{"compound": "monoclinic CuZn2AlTe4", "space_group": "No. 5", "method": "optB86b-vdW", "theoretical bandgap energy [eV]": 0.99}
{"compound": "monoclinic BaSr2CaTe4", "space_group": "No. 10", "method": "B1WC", "theoretical bandgap energy [eV]": 2.31}
{"compound": "rhombohedral W2Zr3C5", "space_group": "No. 166", "method": "AM05", "theoretical bandgap energy [eV]": 0.00}
{"compound": "monoclinic Ga2PAs", "space_group": "No. 8", "system": "+3% biaxial strain in the (010) plane", "method": "HISS", "theoretical bandgap energy [eV]": 1.76, "experiment": "unstrained Ga2PAs (alloy, F-43m): band gap 2.0 eV (300 K)"}
{"compound": "Ca2Zn4S5Te", "space_group": "P3", "method": "GW (G0W0 from r2SCAN)", "theoretical bandgap energy [eV]": 3.35}
{"compound": "InGa2Se4", "space_group": "Pm", "method": "LDA", "theoretical bandgap energy [eV]": 0.00}
{"compound": "BaCuTiH6", "space_group": "F-43m", "system": "-1% uniaxial strain along [111]", "method": "PBEsol", "theoretical bandgap energy [eV]": 0.00}
{"compound": "Mg2SnS4", "space_group": "I-42m", "system": "+2.4% biaxial strain in the (100) plane", "method": "HSE06", "theoretical bandgap energy [eV]": 3.63, "experiment": "unstrained Mg2SnS4 (orthorhombic, Pnma): band gap 2.05 eV (approximate)"}
{"compound": "tetragonal VFe6Ni7", "space_group": "No. 123", "system": "at 1.5 GPa", "method": "r2SCAN", "theoretical bandgap energy [eV]": 0.00}
{"compound": "B2 SrS", "method": "rSCAN", "theoretical bandgap energy [eV]": 2.22, "experiment": "SrS (face-centred cubic, Fm-3m): band gap 4.3 eV"}
{"compound": "orthorhombic MgCaSTe", "space_group": "No. 38", "method": "rVV10+SOC", "theoretical bandgap energy [eV]": 0.98}
{"compound": "orthorhombic Nb4Zn", "space_group": "No. 69", "system": "on the lattice of Nb4Au", "method": "r2SCAN", "theoretical bandgap energy [eV]": 0.00}
{"compound": "trigonal Sc2GaF9", "space_group": "No. 164", "system": "-2.4% uniaxial strain along [0001]", "method": "HSE06", "theoretical bandgap energy [eV]": 9.04}
{"compound": "SrAu2", "space_group": "P6/mmm", "method": "WC", "theoretical bandgap energy [eV]": 0.00}
{"compound": "tetragonal Zr8C4O", "space_group": "No. 115", "system": "+0.5% biaxial strain in the (001) plane", "method": "WC", "theoretical bandgap energy [eV]": 0.00}
{"compound": "C6Br4S4", "space_group": "P21/c", "method": "GW (G0W0 from r2SCAN)", "theoretical bandgap energy [eV]": 3.05}
{"compound": "tetragonal LaZnGa3", "space_group": "No. 119", "system": "+1.8% shear strain between [100] and [001]", "method": "PBEsol", "theoretical bandgap energy [eV]": 0.00}
{"compound": "beta-CuCNS", "space_group": "No. 186", "system": "+1.12% shear strain between [0001] and [11-20]", "method": "PBEsol", "theoretical bandgap energy [eV]": 1.89, "experiment": "unstrained CuCNS (P63mc): band gap 3.6 eV"}
{"compound": "trigonal CsLiZrF6", "space_group": "No. 149", "system": "-1.5% biaxial strain in the (0001) plane", "method": "SG4", "theoretical bandgap energy [eV]": 7.08}
{"compound": "orthorhombic CuCoSnSe4", "space_group": "No. 74", "system": "+3% biaxial strain in the (001) plane, other dimensions held", "method": "AM05", "theoretical bandgap energy [eV]": 0.00}
{"compound": "monoclinic ScO2", "space_group": "No. 12", "system": "+2.4% biaxial strain in the (001) plane, other dimensions held", "method": "PBEsol", "theoretical bandgap energy [eV]": 3.31}
{"compound": "Fe2Co5Zn", "space_group": "I4/mmm", "method": "r2SCAN", "theoretical bandgap energy [eV]": 0.00}
{"compound": "orthorhombic CsAgZnSe2", "space_group": "No. 67", "method": "HSE06", "theoretical bandgap energy [eV]": 2.74}
{"compound": "hexagonal BN", "space_group": "No. 187", "system": "+3% uniaxial strain along [1-100], other dimensions held", "method": "GFN1-xTB (tight binding)", "theoretical bandgap energy [eV]": 3.85, "experiment": "unstrained BN (P-6m2): optical gap 6.04 eV (deep-UV cryogenic micro-photoluminescence of the exciton)"}
{"compound": "AuNbS3", "space_group": "P21/m", "method": "HSE06+D3(BJ)", "theoretical bandgap energy [eV]": 0.59}
{"compound": "trigonal MgHg2Se3", "space_group": "No. 164", "method": "r2SCAN", "theoretical bandgap energy [eV]": 0.00}
{"compound": "monoclinic Li2HfZr3N6", "space_group": "No. 8", "method": "DSH", "theoretical bandgap energy [eV]": 3.08}
{"compound": "monoclinic As2Te3", "space_group": "No. 12", "method": "r2SCAN", "remark": "doubtful: a label or description may not fit the structure that was computed", "theoretical bandgap energy [eV]": 0.29, "experiment": "As2Te3 (amorphous): optical gap 0.82 eV (298 K, Tauc gap)"}
{"compound": "tetragonal LiAgCrO4", "space_group": "No. 82", "system": "+2.4% uniaxial strain along [001]", "method": "HSE06", "theoretical bandgap energy [eV]": 3.26}
{"compound": "cubic NbRh3B", "space_group": "No. 221", "method": "HSE06", "theoretical bandgap energy [eV]": 0.00}
{"compound": "hexagonal Ti2Se3Te", "space_group": "No. 187", "method": "PBEsol+SOC", "theoretical bandgap energy [eV]": 0.00}
{"compound": "orthorhombic KNa4Cl5", "space_group": "No. 71", "method": "HISS+SOC", "theoretical bandgap energy [eV]": 6.97}